When LaO(O<sub>3</sub>) (Pmn2<sub>1</sub>) is calculated with HSE06, the calculated min. direct gap is 3.09 eV. When Ag<sub>2</sub>SiTe<sub>2</sub>Se (Cmc2<sub>1</sub>) is calculated with HSE06, the calculated min. direct gap is 1.45 eV. When Sc4Se5S (C2/m) is calculated with HSE06, the calculated min. direct gap is 0.59 eV, the calculated band gap with SOC is 0.40 eV, the ρ is 4.24 g/cm³ and the E<sub>hull</sub> (compound itself excluded from the hull) is 97 meV/atom. When TlTe<sub>2</sub>O<sub>6</sub> (C2/m) is calculated with HSE06, the calculated min. direct gap is 2.60 eV. We ran HSE06 on KFeS2 (C2/c) and found that its calculated min. direct gap is 2.24 eV. We ran r2SCAN on SrMo<sub>2</sub>O<sub>7</sub> (P2<sub>1</sub>/c) and found that its calculated min. direct gap is 3.93 eV. When Ir<sub>3</sub>AlSi<sub>3</sub> (P4<sub>1</sub>2<sub>1</sub>2) is calculated with HSE06, the calculated min. direct gap is 0.78 eV. When Be<sub>2</sub>AsN<sub>3</sub> (Imm2) is calculated with HSE06, the calculated min. direct gap is 3.96 eV. When zincblende magnesium selenide is calculated with HSE06, the calculated min. direct gap is 3.67 eV. In the lab, it shows a band gap of 4.05 eV (zinc blende, 300 K). When ordered CdTe<sub>0.5</sub>Se<sub>0.5</sub> (I-42d) is calculated with HSE06, the calculated min. direct gap is 1.46 eV. When TlSbS<sub>4</sub> (Pcca) is calculated with HSE06, the calculated min. direct gap is 1.22 eV. We ran HSE06+D3 on GaSe (P-6m2) and found that its calculated min. direct gap is 1.74 eV, its calculated band gap with SOC is 1.65 eV, its ρ is 5.23 g/cm³ and its E<sub>hull</sub> (compound itself excluded from the hull) is -85 meV/atom. When it is measured, the smallest direct gap is 2.03 eV (ε, single crystal, optical absorption) and the band gap is 1.94 eV (band-edge photoluminescence peak). When GaSe (hexagonal) is measured, the density is 5.03 g/cm³ (300 K).